YbNiAl (P-62m): calculated and measured properties

Lattice constant c. Measurements give 3.774 Å (hexagonal ZrNiAl type, 300 K, powder XRD). Calculations give 3.939 Å with r2SCAN.

Lattice constant a. Experiment gives 6.961 Å (hexagonal ZrNiAl type, 300 K, powder XRD). Calculations give 6.796 Å with r2SCAN.